Calculated properties

crystal	symmetry	system	observed	method	remark	cell volume per atom [Å³ per atom]
ZrTi2	P6/mmm	biaxial ε∥ = +0.5%, (0001) plane	-	EAM (force field)	-	19.7
CdSc2SnO6	P-6m2	-	-	DFT-LDA	-	12.6
HfWTi2O8	Cm	-	-	DFT-LDA	-	12.4
TaNb3Bi4	C2	-	-	DFT (PBEsol)	-	22.4
CdZnSe2	P3m1	-	-	PBEsol+D3	-	25.1
potassium hexachlorotantalate(IV) (K2TaCl6)	Fm-3m	under 0.5 GPa	K2TaCl6 (Fm-3m) at ambient pressure: volume = 27.72 Å³/atom (293 K, diffraction)	DFT (PBEsol)	-	25.2
Cs2PbSnI6	P4/m	-	-	DFT (PBEsol)	-	46.3
ThSbTe	P4/nmm	-	-	DFT (r2SCAN)	-	30.3
Mg2AsCl	P3m1	biaxial ε∥ = -2.4%, (0001) plane	-	PBE+D3(BJ)	-	22.1
FeNi2O4	Fd-3m	biaxial ε∥ = -0.8%, (001) plane	-	PET-OMAD-S (machine-learned potential)	-	9.1
Sc2Mo2MnGe3	Ibam	-	-	DFT (PBE)	-	16.2
Cu2GaAlTe4	I-4	biaxial ε∥ = -0.5%, (001) plane	-	PET-OMat-S (machine-learned potential)	-	28.0
2H-copper indium oxide	P63/mmc	-	CuInO2 (R-3m): volume = 13.60 Å³/atom (diffraction)	CHGNet 0.3.0 (machine-learned potential)	-	14.1
tetragonal barium titanate	-	-2% uniaxial strain parallel to [001]	unstrained BaTiO3 (P4mm): volume = 12.81 Å³/atom (298 K, diffraction)	rigid-ion Morse (force field)	doubtful	12.8
RuSnS4	Cmmm	-	-	DFT (PBEsol)	-	19.9
PtPd2NiSi4	Pm	+0.75% uniaxial strain parallel to [010]	-	MACE-MPA-0 (machine-learned potential)	-	14.3
MgCdSe2	I-42d	-	-	SevenNet-l3i5+D3(BJ) (machine-learned potential)	-	27.3
CaZrNi6B	P4mm	-	-	DFT (PBEsol)	-	12.4
MnNiF4	Cmmm	-	-	DFT (PBEsol)	-	11.9
Sn3Ge3N8	R3	-	-	PET-OMat-S (machine-learned potential)	-	13.6
PdCuSn8	C222	-	-	DFT (PBE)	-	24.8
hexagonal InGaO3	P63/mmc	+1% uniaxial strain parallel to [0001]	unstrained InGaO3 (P63/mmc): volume = 11.42 Å³/atom (diffraction)	DFT (PBEsol)	-	11.6
DyMn4Co3O12	Im-3	-	-	PBE+U	-	10.2
LaBi5Al2O12	Cm	-	-	SevenNet-0 (machine-learned potential)	-	15.4
Zr4AgCu	C2/m	+1.5% uniaxial strain parallel to [010]	-	DFT (PBEsol)	-	19.8
PbSnS2	R-3m	-	-	WC	-	24.6
D022 MoAl3	-	-	MoAl3 (Cm): volume = 15.11 Å³/atom (diffraction)	DFT (PBE)	-	15.2
ScBAl2N4	Pm	-	-	PET-OMat-S (machine-learned potential)	-	10.2
Nb2TaN3	P-6m2	under 4 GPa	-	DFT-LDA	-	10.4
WMoS3Se	P3m1	-	-	vdW-DF	-	20.6
titanium(III) oxide (Ti2O3)	R3m	-	Ti2O3 (R-3c): volume = 10.44 Å³/atom (diffraction)	MACE-MPA-0 (machine-learned potential)	-	11.1
Ruddlesden-Popper Ba2SnO4	I4/mmm	-	volume = 16.17 Å³/atom (diffraction)	MACE-MPA-0 (machine-learned potential)	-	17.0